| crystal | symmetry | system | experimental value | theory | remark | volume [Å³/atom] |
|---|---|---|---|---|---|---|
| LuScCu2O2Se2 | P4mm | at 20 GPa | - | DFT-PBEsol | - | 12.8 |
| Nd2MnReGa2 | P-4m2 | - | - | PET-OMat-S (machine-learned potential) | - | 21.9 |
| Mg2La2Pt3 | R-3m | - | - | DFT-r2SCAN | - | 22.8 |
| SrLiSb | P63/mmc | - | SrLiSb (Pnma): volume = 27.29 Å³/atom (diffraction) | DFT-r2SCAN | - | 28.2 |
| AgC2N3 | Cmcm | uniaxially strained by -1% along [001] | unstrained AgC2N3 (Pnma): volume = 14.53 Å³/atom (diffraction) | DFT-r2SCAN | - | 14.3 |
| Ru2Pd3Pt3 | C222 | - | - | DFT-r2SCAN | - | 14.7 |
| Cu6Hf2TaAs6 | P-31m | +3% biaxial strain in the (11-20) plane | - | DFT-r2SCAN | - | 17.2 |
| LiAlO2 | Aem2 | - | LiAlO2 (P41212): volume = 10.52 Å³/atom (diffraction) | DFT-PBEsol | - | 10.2 |
| Zn2SiS4 | I-42d | - | - | DFT-HSE06 | - | 20.4 |
| Na2ScInCl6 | R3 | uniaxially strained by +0.75% along [1-100] | - | MACE-MPA-0 (machine-learned potential) | - | 28.5 |
| In4Ga3P3As4 | R3m | pressurized to 1.5 GPa | - | DFT-HSE06 | - | 24.4 |
| AgCd2AlS4 | C2 | - | - | SevenNet-0 (machine-learned potential) | - | 23.9 |
| Y2VNiO6 | R-3 | - | - | DFT-PBEsol | doubtful | 10.8 |
| Na2TiWN4 | I-4 | - | - | DFT-HSE06 | - | 14.8 |
| Hf4CrC2N3 | I4mm | - | - | MACE-MPA-0 (machine-learned potential) | not the ground state | 11.3 |
| NiPd3InSn | P3m1 | - | - | DFT-PBEsol | - | 15.8 |
| Ti2Pd2GaSb | Pmn21 | - | - | DFT-r2SCAN | - | 18.6 |
| Ag2B2S3Se | C2 | C2 order with 46% unlike pairs | - | DFT-HSE06 | - | 16.7 |
| Ti4SnSiC2 | P-6m2 | uniaxially strained by +1% along [11-20] | - | r2SCAN+D3(BJ)-ATM | - | 13.8 |
| CAl4Cl6O | R3m | pressurized to 1 GPa | - | r2SCAN+D3(BJ)-ATM | - | 24.6 |
| Y5NiSe4 | I4/m | +0.8% biaxial strain in the (001) plane | - | HISS | - | 23.9 |
| TiPtSn | P63/mmc | - | TiPtSn (F-43m): volume = 19.48 Å³/atom (diffraction) | DFT (LDA) | - | 16.9 |
| BiSO | I4/mmm | - | - | DFT-r2SCAN | - | 18.9 |
| Bi8Te3 | R-3m | at 6 GPa | - | DFT-PBEsol | - | 30.6 |
| Ag3PSe4 | Pmn21 | -1.5% biaxial strain in the (001) plane | - | DFT-PBEsol | - | 22.9 |
| C15b MgLaNi4 | - | -3% equibiaxial strain in (001) | - | DFT-r2SCAN | - | 14.4 |
| Mg4SiGe3P2As6 | P1 | +0.75% uniaxial strain along [001] | - | DFT-PBEsol | - | 23.6 |
| TaNb5Mo6 | Immm | - | - | DFT-r2SCAN | - | 16.7 |
| Sn2Si2SbPAs2 | C2 | - | - | DFT-r2SCAN | - | 25.1 |
| PbSb2O6 | P-31m | -1.5% equibiaxial strain in (0001) | unstrained PbSb2O6 (P-31m): volume = 14.54 Å³/atom (diffraction) | DFT-r2SCAN | - | 14.5 |
| Fe2Ga2Te5 | P-3m1 | - | - | BEEF-vdW | not the ground state; doubtful: the cell isn't fully relaxed | 28.3 |
| MgMnSTe | P4/mmm | - | - | MS-B86bl | not the ground state | 21.9 |